{"formula": "ScZrAl4", "sg": "F-43m, no. 216", "xc": "MS1", "heat of formation [eV per atom]": -0.5}
{"formula": "phi-AgIn2", "case": "(110) biaxial strain, ε = -3%", "observed": "unstrained AgIn2 (I4/mcm): volume = 22.17 Å³/atom (diffraction)", "xc": "r2SCAN", "atomic volume [Å^3/atom]": 22}
{"formula": "Sr2Zn2Sb2O", "sg": "P63/mmc, no. 194", "xc": "HSE12s", "calculated minimum vertical band gap [eV]": 1.773}
{"formula": "ScTiMn4", "sg": "F-43m", "xc": "MS1", "remark": "doubtful", "net magnetic moment μ [μ_B/atom]": 0.6}
{"formula": "ZrVWSi6", "sg": "Fmm2, no. 42", "xc": "LDA", "calculated Eg [eV]": 0.0}
{"formula": "YPt3P", "sg": "P4mm, no. 99", "xc": "LDA (VWN)", "calculated Eg [eV]": 0.0}
{"formula": "PtNi2Cu3", "sg": "P-6m2, no. 187", "xc": "PBEsol+DMFT", "maximum PM-phase persistent d-shell moment [μ_B]": 0.349, "maximum equal-time d-shell moment [μ_B]": 1.027, "mass enhancement factor": 2.093}
{"formula": "NiAs-type NbS", "case": "+1% uniaxial deformation along [1-100]", "xc": "HISS", "electronic DOS in a window of about ±0.2 eV centered on the Fermi energy [states/eV per atom]": 0.480, "mean Fermi speed [10⁵ m/s]": 7.519, "energy difference ΔE with respect to the unstrained lattice [meV per atom]": 1.033, "σ_uniaxial (tensile > 0) [GPa]": 2.221}
{"formula": "Y2Ge2O7", "sg": "C2/m, no. 12", "case": "(001) biaxial strain, ε = -1%", "xc": "PBEsol", "remark": "without LO-TO splitting", "ω_max(Γ) [cm^-1]": 944}
{"formula": "Al2Ga2NAs3", "sg": "Cm, no. 8", "xc": "GFN1-xTB (tight binding)", "atomic volume [Å^3/atom]": 20}
{"formula": "K2PbTiTe4", "sg": "P2/m, no. 10", "xc": "HSE06", "calculated Eg [eV]": 0.4}
{"formula": "Sr3CaRuN4", "sg": "P1, no. 1", "xc": "r2SCAN", "highest Gamma-point phonon wavenumber of the calculated cell [cm^-1]": 677.6}
{"formula": "SrCu5", "sg": "F-43m, no. 216", "case": "lattice fixed to that of SrAu5", "xc": "r2SCAN", "mean NN distance [angstrom]": 2.845, "average distance from the Cu site to its first coordination shell [angstrom]": 2.994}
{"formula": "cinnabar HgTe", "case": "+2% biaxial (11-20) strain at constant perpendicular cell length", "observed": "HgTe (zinc blende, F-43m): highest zone-centre phonon = 116 cm⁻¹ (film, 1.5 K, resonant Raman scattering)", "xc": "PET-OMAD-S (machine-learned potential)", "remark": "without LO-TO splitting", "ω_max(Γ) [cm^-1]": 166}
{"formula": "CdIn2SiO6", "sg": "R3, no. 146", "xc": "PBEsol", "heat of formation [eV per atom]": -1.8}
{"formula": "WSe3", "sg": "Im-3, no. 204", "case": "-3% biaxial (001) strain at constant perpendicular cell length", "xc": "GFN1-xTB (tight binding)", "remark": "without LO-TO splitting", "ω_max(Γ) [cm^-1]": 332}